Experimentally, Yb (Fm-3m) has a density of 6965 kg/m³ (293 K) and a cohesive energy of 152.1 kJ/mol. r2SCAN meta-GGA gives Yb (Fm-3m) a density of 8.18 g/cm³, a cohesive energy of 2.02 eV/atom and a states at Fermi level of 0.754 per eV per atom.

r2SCAN meta-GGA gives the (01-12) face of CuNiO3 (R3c) a surface energy of 1.1 J/m2.

r2SCAN meta-GGA predicts that AlSi3 (Pmma) has a density of 2.40 g/cm³, an energy above competing phases of 54 meV/atom, a cohesive energy of 4.35 eV/atom and a states at Fermi level of 0.11 per eV per atom.

r2SCAN+U predicts that MoSbO4 (Cc) has a formation energy of -1.8 eV/atom.

r2SCANh predicts that Pd2TiO6 (P2/m) has a calculated band gap of 1.0 eV.

r2SCAN+rVV10 gives BaCaIn4Bi2Sb2 (R-3m) a bulk modulus of 39 GPa.

r2SCAN+U gives Cu5O4 (P-1) a shear modulus of 35 GPa and a Young's modulus of 96 GPa.

r2SCAN+U predicts that CrV3O6 (Ia-3) has a formation energy of -2.5 eV/atom.

r2SCAN+rVV10 predicts that SiI2 (P-3m1) has a calculated least direct gap of 1.77 eV.

r2SCAN meta-GGA predicts that YZn4Ge2 (P4/nbm) has a density of 6.70 g/cm³, an energy above competing phases of 108 meV/atom, a cohesive energy of 2.79 eV/atom and a states at Fermi level of 0.28 per eV per atom.

r2SCAN meta-GGA gives Sn2TcO6 (Pbcn) a net magnetic moment of 0.0 μB/atom.

r2SCAN meta-GGA gives Mn2AlGe2 (P4/mmm) a net magnetic moment of 0.0 μB/atom.

Measurements on P3N5 (amorphous) find an optical gap of 5.1 eV (film, approximate value). HSE06 hybrid DFT predicts that P3N5 (P2_1/c) has a calculated band gap of 4.0 eV.

r2SCAN meta-GGA gives MgIr2Zn5 (P4/mmm) a formation energy of -0.3 eV/atom.

As measured, La2NiO4 (orthorhombic Bmab, Cmce) has a Néel temperature of 327 K (oxygen excess near zero, sample dependent). HSE06 fit to orders, Monte Carlo gives LTT La2NiO4 (remark: classical, and 349 K with the quantum factor) a Néel temperature by the fit to orders in HSE06 of 175 K.

In the lab, MoN (P63mc) shows a volume of 10.01 Å³/atom (diffraction). r2SCAN meta-GGA gives MoN (P6_3/mmc) a volume of 10 Å³/atom.